Crystal	Symmetry	Case	Theory	Remark	Result	measured
orthorhombic Na3Sr2TaO6	Fddd	-	a fit to the RPA's screening (on r²SCAN's bands)	-	range-separation parameter μ 1.34 Å⁻¹	-
tetragonal Ni2PtGa	P4/mmm	-	r2SCAN	-	bulk modulus B0 212 GPa	-
(001) monoclinic Sc2Ge2O7 surface	P21/m	-	r²SCAN+rVV10	perhaps lowered by a distortion	surface formation energy 1.13 J/m²	-
CrNi6Ga	P4/mmm	-	r2SCAN	-	formation energy per atom -0.13 eV per atom	-
zinc-blende MgSe	-	-	the study of doping limits (r²SCAN+rVV10, against HSE06's band edges)	-	n-type doping limit below the conduction band minimum -0.70 eV; p-type pinning level E_pin − E_VBM 0.41 eV	-
orthorhombic Ag2GeO3	P212121	Cl_i center	r²SCAN, against HSE06's band edges	-	depth of the donor charge transition level from the CBM 1.10 eV; energy of the defect's acceptor level (E_VBM = 0) 1.03 eV; depth of the deepest CTL from the closest band edge 0.28 eV	-
ScFe3Si2	P6/mmm	-	r2SCAN	-	mean formation energy of a set of vacancies 2.45 eV	-
monoclinic BaErAgS3	C2/m	-	r2SCAN	-	atomic volume 24.4 A^3/atom	volume 24.02 Å³/atom (diffraction)
HfSiO4	I41/amd	-	r2SCAN	-	elongation of the crystal's equilibrium form 1.42; flatness of the Wulff polyhedron 1; proportion of the equilibrium particle surface occupied by the dominant facet type 53 %; weighted surface energy of the Wulff shape 1.408 J/m²; 5 nm particle formation energy -3.324 eV per atom; equilibrium crystal shape (ECS) sphericity Ψ 0.90	-
ScRhAl5	P4/mmm	interstitial C	r2SCAN	-	binding energy for single-C insertion -0.66 eV; partial atomic volume of a single added C atom 6.2 Å³; change in the cell's net magnetic moment due to a single carbon interstitial 0.00 Bohr magnetons	-
tetragonal Pd4Cu5Ge	P4/m	-	r2SCAN	-	atomic volume 13.2 A^3/atom	-
La2HgO4	C2/m	neutral La vacancy, La-rich	r2SCAN	-	ΔEf 12.65 eV	-
ZrNi4Zn	F-43m	-	r2SCAN	-	crystal density 8.60 g/cm^3; decomposition energy (negative if stable) -21 meV/atom; cohesive energy (E_coh) 4.70 eV per atom; DOS(EF) 0.57 per eV per atom	-
La3Pd6Ga2	Im-3m	-	r2SCAN	-	atomic volume 20.3 A^3/atom	-
orthorhombic Sc4GaS2	Cmcm	-	r²SCAN+rVV10	-	crystal density 3.83 g/cm^3; decomposition energy (negative if stable) 5 meV/atom; cohesive energy (E_coh) 5.20 eV per atom; DOS(EF) 0.62 per eV per atom	-
monoclinic Ti8Mo2Rh	C2/m	-	r2SCAN	-	elongation of the crystal's equilibrium form 1.02; flatness of the Wulff polyhedron 1.01; proportion of the equilibrium particle surface occupied by the dominant facet type 18.7 %; weighted surface energy of the Wulff shape 2.17 J/m²; 5 nm particle formation energy 0.075 eV per atom; equilibrium crystal shape (ECS) sphericity Ψ 0.96	-
Mg8Pt4B	Fd-3m	(111) surface	r2SCAN	-	work function φ 3.22 eV	-
rhombohedral CuAu4	R-3m	-	r2SCAN	-	calculated energy band gap 0.00 eV	-
tetragonal ZnIn2GeN4	I-42m	-	a search for surface states (r²SCAN)	may differ on a face or cut of like energy	semilocal-DFT surface bandgap 0.70 eV	-
(011) orthorhombic Nd2Nb3Si4 surface	Pnma	-	r2SCAN	-	surface formation energy 1.75 J/m²	-
(10-11) hexagonal Y3InN2 surface	P63/mmc	-	r2SCAN	-	surface formation energy 1.25 J/m²	-
tetragonal AgBSe2	I-42d	start: r²SCAN	GW (G0W0@r²SCAN)	-	calculated energy band gap 2.81 eV	-
(21-34) rhombohedral Y3InO6 surface	R-3	-	r2SCAN	-	surface formation energy 1.33 J/m²	-
hexagonal LaSeF	P63/mmc	-	derived from HSE06, and from the study of doping limits (r²SCAN, against HSE06's band edges)	-	doping-limit window width 2.81 eV	-
cubic BaMg12Cd3Te16	I-43m	-	HSEsol	-	atomic volume 34.4 A^3/atom	-
orthorhombic ErAgSe2	P212121	-	r2SCAN	-	atomic volume 24.3 A^3/atom	volume 24.79 Å³/atom (diffraction)
hexagonal YPtSn	P-62m	-	r2SCAN	-	calculated energy band gap 0.00 eV	-
Na2Rh12Si7	P-6	-	r2SCAN	-	atomic volume 14.5 A^3/atom	-
Ta5Ni8	R-3m	(01-18) surface, no spin	r2SCAN	-	surface formation energy 2.53 J/m²	-
tetragonal CuCr2O4	I41/amd	-	r²SCAN+U, quasi-harmonic to first order	-	r2SCAN+U mean linear CTE at 300 K 10.0 10⁻⁶/K; linear expansion coefficient α averaged over 300–1000 K using r2SCAN with a Hubbard U correction 11.7 10⁻⁶/K; mean Grüneisen coefficient at 300 K using Hubbard-corrected r2SCAN 1.78; αK_T at 300 K from r²SCAN+U 5.28 MPa/K	-
(010) orthorhombic InAsTe3 surface	Cmc21	-	r²SCAN+rVV10	-	surface formation energy 0.15 J/m²	-
garnet-type Co3Al2Si3O12	-	ion: Cu, by: interstitial, directions: 1	a search for hops corrected in HSE06 (with a learned potential, which alone relaxed some or all structures)	-	lowest barrier to long-range interstitial Cu migration with the HSE06 hybrid functional 1.22 eV	-